Calculated properties

At the hybrid DFT (HSE06) level, Be2As2O7 (Cm) shows a calculated band gap of 4.51 eV.

At the r2SCAN+rVV10 level, Y(OH)Se·2H2O (Amm2) shows a calculated band gap of 3.15 eV.

At the r2SCAN+rVV10 level, Ac$_{2}$PbSb$_{4}$ (actinium lead antimonide) (P$\bar{4}$m2) shows a calculated band gap of 0.00 eV.

At the DFT (r2SCAN) level, LiFe3OsO8 (Cm) shows a calculated band gap of 0.22 eV.

According to DFT (r2SCAN), Tl3ScF6 (Imm2) has a calculated band gap of 3.31 eV.

Experimentally, AgIn5Se8 (P-42m) has a band gap of 1.1 eV (polycrystal, UV-vis absorption edge). At the DD-r2SCANH with spin-orbit coupling level, AgIn$_{5}$Se$_{8}$ (silver indium selenide) (P$\bar{4}$2m) shows a calculated band gap of 1.40 eV.

According to hybrid DFT (HSE06), CsKS$_{3}$ (cesium potassium sulfide) (Cmc2$_{1}$) has a calculated band gap of 2.51 eV.

Experiment gives Ba2YTaO6 (Fm-3m) a band gap of 4.6 eV (powder, diffuse reflectance). According to hybrid DFT (HSE06), Ba$_{2}$YTaO$_{6}$ (barium yttrium tantalum oxide) (R$\bar{3}$) has a calculated band gap of 5.13 eV.

Experiment gives Cu2S (P21/c) a band gap of 1.2 eV (indirect). According to hybrid DFT (HSE06), Cu$_{2}$S (copper sulfide) (Fm$\bar{3}$m) has a calculated band gap of 0.34 eV.

At the DFT (r2SCAN) level, Ba3Ge15Si8 (R3c) shows a calculated band gap of 0.00 eV.

At the r2SCAN+rVV10 level, LiBaSb (lithium barium antimonide) (P6$_{3}$/mmc) shows a calculated band gap of 1.04 eV.

At the r2SCANh level, K2AgF6 (I4/mmm) shows a calculated band gap of 1.50 eV.

According to DD-r2SCANH with spin-orbit coupling, Rb$_{3}$YCl$_{6}$ (rubidium yttrium chloride) (R$\bar{3}$c) has a calculated band gap of 8.94 eV.

At the DFT (r2SCAN) level, VPSe$_{3}$ (Cmc2$_{1}$) shows a calculated band gap of 1.28 eV.

At the hybrid DFT (HSE06) level, Rb$_{2}$(OH)Cl (P2$_{1}$/m) shows a calculated band gap of 5.30 eV.

When BiB3O6 (C2) is measured, the band gap is 4.55 eV (single crystal). According to QSGW, BIBO (BiB$_{3}$O$_{6}$) has a calculated band gap of 7.65 eV.

According to hybrid DFT (HSE06), Cs2KYBr6 (cesium potassium yttrium bromide) (C2/c, monoclinic) has a calculated band gap of 5.55 eV.

At the r2SCAN+rVV10 level, PbSn$_{2}$IF$_{5}$ (Cm) shows a calculated band gap of 2.72 eV.

At the DD-r2SCANH with spin-orbit coupling level, Ba$_{2}$MgCl$_{6}$ (barium magnesium chloride) (P2$_{1}$/c) shows a calculated band gap of 8.76 eV.

At the HSE06+D3 level, TiSnSe$_{2}$S (Pnma) shows a calculated band gap of 0.71 eV.

At the hybrid DFT (HSE06) level, IrSiS (P21/c) shows a calculated band gap of 0.52 eV.

At the hybrid DFT (HSE06) level, CdMoO3(SeO3) (P21, monoclinic) shows a calculated band gap of 4.71 eV.

At the DFT (r2SCAN) level, Rb$_{2}$LiCuO$_{2}$ (rubidium lithium copper oxide) (I4/mmm) shows a calculated band gap of 1.74 eV.

According to r2SCAN+U, MgAlCrO$_{4}$ (magnesium aluminum chromium oxide) (P$\bar{4}$m2) has a calculated band gap of 3.91 eV.

According to DFT (r2SCAN), Y$_{2}$ScGe$_{2}$ (yttrium scandium germanide) (P4/mbm) has a calculated band gap of 0.00 eV.

At the hybrid DFT (HSE06) level, LiLuSe$_{2}$ (lithium lutetium selenide) (P4/mmm) shows a calculated band gap of 1.02 eV.

At the r2SCANh level, ordered Rb0.5K2.5Na2Lu7O13 (Pm) shows a calculated band gap of 4.96 eV.

According to hybrid DFT (HSE06), NaSr$_{2}$ScSe$_{4}$ (sodium strontium scandium selenide) (Cmmm) has a calculated band gap of 2.59 eV.

According to hybrid DFT (HSE06), AgNbSe2 (silver niobium selenide) (P63mc, hexagonal) has a calculated band gap of 0.24 eV.

According to r2SCAN+U, ScU3O6(OH)6 (R-3) has a calculated band gap of 2.45 eV.

When Al2O3 (C2/m) is measured, the band gap is 7.4 eV (θ). At the r2SCAN+U level, Al$_{2}$O$_{3}$ (aluminum oxide) (C2/m) shows a calculated band gap of 6.40 eV.

At the hybrid DFT (HSE06) level, YBiThO$_{6}$ (yttrium bismuth thorium oxide) (Imm2) shows a calculated band gap of 1.24 eV.